Calculated properties

[MACE-MPA-0 (machine-learned potential)] Rb5Cl4I (space group P4/mmm), at 1 GPa: atomic volume = 36 Å³ per atom
[PBEsol] ordered In₀.₈Al₀.₂P (space group R3m, #160), -1% [0001] uniaxial strain: atomic volume = 24 Å³ per atom
[PBE] Ho₅NiAg₃ (space group P6₃/mcm, #193): atomic volume = 24 Å³ per atom
[r2SCAN] Ga₂AlP₂As (space group P3m1, #156): atomic volume = 21 Å³ per atom
[PBE+D3(BJ)] B4N3Sb (space group Pmm2): atomic volume = 13 Å³ per atom
[MACE-MPA-0 (machine-learned potential)] MgCdPb2O4 (space group Pm): atomic volume = 20 Å³ per atom
[MACE-MPA-0 (machine-learned potential)] In₂Ga₃P₂As₃ (space group Cm, #8), +1% isotropic strain within the (010) plane: atomic volume = 25 Å³ per atom
[PBEsol+U] LuHf₂Zr (space group Pmm2, #25): atomic volume = 23 Å³ per atom
[PBEsol] Cd₇ZnS₄Te₄ (space group R3m, #160): atomic volume = 29 Å³ per atom
[rev-vdW-DF2] GeF2 (space group P212121), -1.5% biaxial strain in the (100) plane: atomic volume = 16 Å³ per atom; vs observed: unstrained GeF2 (P212121): volume = 16.73 Å³/atom (diffraction)
[PET-OMAD-S (machine-learned potential)] Mg₂Cd₄ZnS₇ (space group R3̄m, #166), +1% isotropic strain within the (0001) plane: atomic volume = 19 Å³ per atom
[GFN1-xTB (tight binding)] WMoS4 (space group P-6m2), +2.25% biaxial strain in the (0001) plane (remark: doubtful: it relaxed to a cell whose proportions differ from the given one's by over 8%): atomic volume = 18 Å³ per atom
[SevenNet-0 (machine-learned potential)] K2AuInI6 (space group P4/mmm), at 6 GPa: atomic volume = 35 Å³ per atom
[Stillinger-Weber (force field)] Cd₃Hg₂Zn₂Te₇ (space group R3m, #160), +1.5% isotropic strain within the (0001) plane: atomic volume = 33 Å³ per atom
[PBEsol] Co2ZrSi2 (space group I4/mmm), -1.5% uniaxial strain along [001]: atomic volume = 13 Å³ per atom
[PBEsol] famatinite Cu3SbS4 (space group I-42m), +2% biaxial strain in the (001) plane: atomic volume = 19 Å³ per atom; vs observed: unstrained Cu3SbS4 (I-42m): volume = 19.55 Å³/atom (diffraction)
[PBEsol] GdAgOSe (space group I4₁md, #109): atomic volume = 19 Å³ per atom
[CHGNet 0.3.0 (machine-learned potential)] ordered W₀.₅Mo₀.₅ (space group Cmm2, #35): atomic volume = 16 Å³ per atom
[SevenNet-l3i5+D3(BJ) (machine-learned potential)] PbHgZn₃S₅ (space group R3m, #160): atomic volume = 23 Å³ per atom
[LDA] ordered Sc₀.₅Al₀.₅N (space group P6̄m2, #187): atomic volume = 11 Å³ per atom
[PBE] Au₇In₃Sn₂Bi₃ (space group P3m1, #156), -1% isotropic strain within the (0001) plane: atomic volume = 25 Å³ per atom
[rev-vdW-DF2] HfWS₃Se (space group P3m1, #156): atomic volume = 20 Å³ per atom
[MACE-MPA-0 (machine-learned potential)] CSi3O8 (space group C2/m): atomic volume = 8 Å³ per atom
[PET-OMat-S (machine-learned potential)] YBiSc₈Ga₂N₁₂ (space group C2/m, #12): atomic volume = 12 Å³ per atom